Computed values

monoclinic nickel phosphorus trisulfide (NiPS3) [C2/m, monoclinic] was studied in PBE+D3(BJ) (remark: not the ground state), where its density of states within about 0.2 eV of the Fermi level equals 0.293 states/eV per atom, its spin polarisation near the Fermi level equals -1.22 % and its largest spin moment on one atom equals 1.187 μB. Experiment gives NiPS3 (C2/m) an ordered moment of 1.05 μB (monoclinic layered honeycomb, for Ni, quoted from earlier experiment).
A (10-10) film of Ti2O (about 10 Å thick, with Co for the outermost Ti) was studied in PW91, where its density of states within about 0.2 eV of the Fermi level equals 0.397 states/eV per atom, its spin polarisation near the Fermi level equals -18.49 % and its largest spin moment on one atom equals 0.966 μB.
the (001) monoclinic Ni3Sn4 surface [C2/m, monoclinic] (5.0 Å film) was studied in DFT (PBEsol), where its density of states within about 0.2 eV of the Fermi level equals 0.715 states/eV per atom.
Within optB88-vdW, the (001) orthorhombic platinum silicide surface (11.8 Å film) is found to have a density of states within about 0.2 eV of the Fermi level of 0.278 states/eV per atom.
CaF2-type cobalt disilicide was studied in DFT (PBE), where its density of states within about 0.2 eV of the Fermi level equals 0.339 states/eV per atom and its mean Fermi velocity equals 7.532 10⁵ m/s.
Within WC, the (10-10) surface plane of moncheite (platinum ditelluride) (14.0 Å film) is found to have a density of states within about 0.2 eV of the Fermi level of 0.393 states/eV per atom.
Within PBEsol+D3, a slab cut parallel to the (110) plane of BeAlB (about 9 Å thick, with Zn for the outermost Al) (remark: doubtful) is found to have a density of states within about 0.2 eV of the Fermi level of 0.249 states/eV per atom.
Within PBE+D4, a slab cut parallel to the (010) plane of MgAl5 (about 7 Å thick ({110} on the underlying cubic axes), with In for the outermost Al) is found to have a density of states within about 0.2 eV of the Fermi level of 0.441 states/eV per atom.